Ta<sub>2</sub>MoSe<sub>4</sub>Te<sub>2</sub> [P3m1], +3% equibiaxial strain in (0001) by rVV10 => volume 25.8 Å³ per atom
SrSn<sub>3</sub>Ti<sub>4</sub>O<sub>12</sub> [Amm2] by PBEsol (remark: doubtful) => electron effective mass 1.15 m₀
TaRe<sub>2</sub>S<sub>2</sub>Se<sub>4</sub> [P3m1] by r²SCAN+D3(BJ) => formation energy per atom -0.52 eV atom⁻¹
LuAuO<sub>2</sub> [R-3m] by vdW-DF-C09 (remark: without LO-TO splitting) => maximum zone-center phonon frequency (no LO-TO splitting) 652 1/cm
CoTiAl<sub>6</sub> [P-6m2] by EAM (force field) (remark: doubtful: it relaxed to a cell whose proportions differ from the given one's by over 8%; without LO-TO splitting) => maximum zone-center phonon frequency (no LO-TO splitting) 292 1/cm
ZrTi<sub>3</sub>Co<sub>2</sub>Ge<sub>2</sub> [Pm] by r2SCAN => formation energy per atom -0.52 eV atom⁻¹
TiV<sub>2</sub>SnS<sub>8</sub> [P2/m] by LDA => calculated bandgap 0.00 eV
BaTlO<sub>6</sub>I [P312] by r²SCAN-L => formation energy per atom -1.22 eV atom⁻¹
Ti<sub>3</sub>Co<sub>2</sub>Ni [C2/c], -2.25% uniaxial deformation along [001], cell otherwise fixed by r2SCAN => average DOS within approximately ±0.4 eV of the Fermi level 0.597 states/eV per atom, strain energy 7.390 meV/atom, axial stress under uniaxial loading (tensile positive) -7.320 GPa
TaPt<sub>3</sub> [Pmmn] by r2SCAN => volume 15.6 Å³ per atom; vs experimental value: volume = 15.39 Å³/atom (diffraction)
Pb<sub>3</sub>Sb<sub>2</sub>O<sub>8</sub> [C2/m], +3% biaxial strain in (001), no Poisson relaxation by LDA => calculated minimum direct energy gap 2.238 eV
Ag<sub>2</sub>CdSiSeTe<sub>3</sub> [P1], ordering with P1 symmetry, 42% of pairs unlike by r2SCAN => formation energy per atom -0.26 eV atom⁻¹
CdNiO<sub>2</sub> [Pmmm], using the MgNiO<sub>2</sub> cell parameters by PBEsol => calculated bandgap 0.00 eV
GaBN<sub>2</sub> [P-4m2] by SCAN+rVV10 => electron effective mass 0.46 m₀
Ba2ZnO3 [Immm], -1% uniaxial strain along [100] by MGGAC => calculated bandgap 1.29 eV
Ta2W3Ni [C2], at 8 GPa by PBEsol => lattice parameter a 5.149 Å, unit-cell parameter b 8.260 Å, c-axis length 4.806 Å, volumetric mass density 17.59 g/cm3, average nearest-neighbor distance ⟨d<sub>NN</sub>⟩ 2.640 Å